Calculated properties

| formula | space group | method | result | observed |
|---|---|---|---|---|
| O5Sc2Zr | Cmcm | r2SCAN | static dielectric constant 13.6 | - |
| AgClSb2Se3 | P2_1/m | r2SCAN | ε∞ 12.95 | - |
| Cu2NaS2 | R-3m | r2SCAN+rVV10 | enthalpy of formation -0.59 eV atom⁻¹ | - |
| BBe2CuS4 | Pc | r2SCAN | cell volume per atom 14.3 Å^3/atom | - |
| PbSnTe4 | P-3m1 | r2SCAN+rVV10 | net magnetic moment μ 0.00 μ_B/atom | - |
| disodium tellurate | C2/m | r2SCAN | enthalpy of formation -1.49 eV atom⁻¹ | Na2TeO4 (phase not stated): formation enthalpy -1270.7 kJ/mol, or -1.8814 eV/atom (298 K) |
| As2RhRu | Pmn2_1 | PBEsol | logarithmically averaged phonon energy ħω_log 11.7 meV; London penetration depth λL in the clean limit 78 nm; superconducting coherence length in the clean limit 543 nm; spread of SC gap Δ(k) over the FS 81 %; λ⟨ω²⟩ 116 meV² | - |
| brannerite-type zinc metavanadate | C2/m | HSE06 | calculated direct gap Eg^dir 3.72 eV | smallest direct gap 2.6 eV (powder, diffuse reflectance) |
| Ag5HgInPd | P4/mmm | PBEsol, at 300 K with vibrations | V(300 K) from PBEsol including phonons 17.52 Å^3/atom | - |
| Be2Li3N5 | Pc | r2SCAN | enthalpy of formation -0.58 eV atom⁻¹ | - |
| tetrachloromethane | I-43m | rev-vdW-DF2 | calculated electronic band gap 3.60 eV | - |
| tetragonal perovskite bismuth cobaltite | - | r2SCAN | D_calc 8.00 g/cm^3; formation energy ΔEcp relative to the most competing phases 45 meV atom⁻¹; E_coh per atom 4.37 eV atom⁻¹ | - |